Computed values

Crystal & Space group & System & measured & Functional & Calculated direct gap E$_{g}$,dir [eV] \\
\hline
KLiZnS2 & I-4m2 & - & - & r2SCAN+D3(BJ) & 3.149 \\
SiP & P-3m1 & -1% biaxial strain in the (0001) plane & unstrained SiP (Cmc21): band gap 1.71 eV & HSE06+D3(BJ) & 2.775 \\